Calculated properties

Zn4Cd2Te5Se (space group Cm) / HSE / density 5.552 g/cm³ / mean distance to the nearest neighbour 2.642 Å / lattice constant a 21.77 Å / lattice constant b 4.375 Å / lattice constant c 7.608 Å / β of the conventional cell 96.71 °
Au3Co2NiO6 (space group C2/m) / HSE (remark: not the ground state) / net moment 0.08 μB/atom
HBr phase III (space group Cmc21), at 1 GPa / HSE06+D3 (remark: without LO-TO splitting) / top optical phonon 2391 cm-1
Cu2InBS4 (space group I-4) / PET-OMat-S (machine-learned potential) / energy of formation -0.40 eV/atom
TaPt (space group Cmcm) / EAM (force field) / energy relative to the P4/mmm structure -68.85 meV/atom
Ba2IrZnN (space group P4/mmm), +1% uniaxial strain along [110] / HSE / lowest optical phonon at the zone centre (negative if imaginary) 29.19 cm⁻¹
In2AgSn2 (space group P-3m1) / optB88-vdW / density of states within about 0.2 eV of the Fermi level 0.431 states/eV per atom
MoIr2Zn (space group P4/mmm) / vdW-DF-cx / volume 14.1 Å³/atom
alpha-RbN3 / r²SCAN / volume 18.6 Å³/atom
Fe2AlB2 MAB phase / OFR2 / density of states within about 0.4 eV of the Fermi level 0.328 states/eV per atom / spin polarisation near the Fermi level -0.19 % / largest spin moment on one atom 1.412 μB; vs observed: ordered moment 1.22 μB (for Fe, 5 K, SQUID saturation magnetization per Fe atom)
MgLaAuP2 (space group P3m1) / GGA-PBEsol / energy of formation -0.95 eV/atom
Al3P2As (space group C2/m) / PET-OMAD-S (machine-learned potential) / lowest optical phonon at the zone centre (negative if imaginary) 55.88 cm⁻¹